First-principles data

According to r2SCAN meta-GGA, LiNi3Ga (Pnma) (remark: the magnetic order is undecided) has a magnetic moment per atom of 0.1 μB per atom. At the r2SCAN meta-GGA level, a (11-24)-oriented surface of BaAgZn (P6<sub>3</sub>/mmc) shows a surface energy of 0.6 J m⁻². According to r2SCAN meta-GGA, a (111)-oriented surface of Ti<sub>6</sub>Ni<sub>16</sub>Si<sub>7</sub> (Fm-3m) (slab: large) has an E<sub>ads</sub>(F) from r2SCAN of -3.076 eV. According to r2SCAN meta-GGA, a (221)-oriented surface of Hf<sub>2</sub>ZrGe<sub>2</sub> (P4/mbm) has an electron work function of 4.0 eV. At the r2SCAN+U level, the (010) surface of Gd2Mo3O12 (C2/c) (on: anion) shows an anion-site hydrogen adsorption energy ΔE<sub>ads</sub> of -0.37 eV. In experiments on MoTe2 (P63/mmc), the density is 7.7 g/cm³. According to r2SCAN+D4, 2H-MoTe<sub>2</sub> (P6<sub>3</sub>/mmc) has a calculated density of 7.51 g cm⁻³ and an energy relative to the most stable decomposition products of -79 meV atom⁻¹. According to r2SCAN meta-GGA, a (10-10)-oriented surface of Mg<sub>5</sub>Zn<sub>6</sub> (P3m1) has a surface energy of 0.9 J m⁻². According to r2SCAN meta-GGA, a neutral selenium-site vacancy in Bi<sub>4</sub>As<sub>2</sub>Se<sub>3</sub> (P-3m1) (Se-rich regime) has an energy of formation of 1.6 eV. According to r2SCANh, Mn23SnF48 (P1) has a r²SCANh bandgap E<sub>g</sub> of 4.38 eV. At the HSE06 hybrid DFT level, GeMo<sub>7</sub>S<sub>16</sub> (Cm) shows a calculated band gap of 0.3 eV. According to r2SCAN meta-GGA, a (112)-oriented surface of Ba<sub>2</sub>Si<sub>5</sub>N<sub>8</sub> (Pmn2<sub>1</sub>) (remark: may be polar) has a surface energy of 1.9 J m⁻². At the r2SCAN+rVV10 level, Al<sub>2</sub>GeI<sub>8</sub> (C2/m) shows a calculated density of 4.31 g cm⁻³, an energy relative to the most stable decomposition products of 9 meV atom⁻¹ and an atomisation energy per atom of 2.73 eV atom⁻¹. At the r2SCAN meta-GGA level, a (102)-oriented surface of LaCuOSe (P4/nmm) shows a surface energy of 0.6 J m⁻². At the derived from HSE06, and from the study of doping limits (r2SCAN+rVV10, against HSE06's band edges) level, Ga<sub>4</sub>SnSb<sub>2</sub>Se (I-42m) shows an energy difference between the n-type and p-type doping limits of 0.05 eV. At the DFT (PBEsol) level, CaMgSb (P4/nmm) shows a cell volume per atom of 26 Å³/atom. According to DFT (PBEsol), LiCrTi<sub>2</sub>N<sub>4</sub> (Imma) has a maximum local magnetic moment of 1.78 μ_B, a volume magnetization μ<sub>0M</sub> of 0.00 T, a magnitude of the spin polarisation P at the Fermi energy of 0.00 % and a min(E<sub>non</sub>-FM) − E<sub>FM</sub> of -167 meV per magnetic atom. When W2B (I4/mcm) is measured, the volume is 12.26 Å³/atom (diffraction). According to r2SCAN meta-GGA, W<sub>2</sub>B (Cmcm) has a cell volume per atom of 12 Å³/atom. According to r2SCAN meta-GGA, Hf<sub>3</sub>Ge (P4<sub>2</sub>/n) has a bulk modulus K of 130 GPa. At the r2SCAN meta-GGA level, Pd2In (Pnma) shows a calculated density of 10.96 g cm⁻³, an energy relative to the most stable decomposition products of -10 meV atom⁻¹, an atomisation energy per atom of 4.09 eV atom⁻¹ and a density of states at the Fermi level of 0.40 per eV per atom. According to r2SCAN+rVV10, a (10-11)-oriented surface of CaAl2Si2-type BaCd<sub>2</sub>As<sub>2</sub> (P-3m1) has a surface energy of 0.5 J m⁻². According to r2SCAN meta-GGA, LaCuSi (P6<sub>3</sub>/mmc) has an E<sub>form</sub> of the lowest-energy stoichiometric antisite pair of 0.79 eV. According to r2SCAN meta-GGA, Fe<sub>6</sub>Ga<sub>2</sub>Al (P-3m1) has a calculated density of 7.45 g cm⁻³, an energy relative to the most stable decomposition products of 75 meV atom⁻¹, an atomisation energy per atom of 4.22 eV atom⁻¹ and a density of states at the Fermi level of 0.51 per eV per atom. According to r2SCAN meta-GGA, CoMn2Ti2S8 (C2/m) has a cell volume per atom of 18 Å³/atom. According to r2SCAN meta-GGA, Ti4CuAg (P4/mmm) has a shear modulus μ of 53 GPa and a tensile modulus of 141 GPa.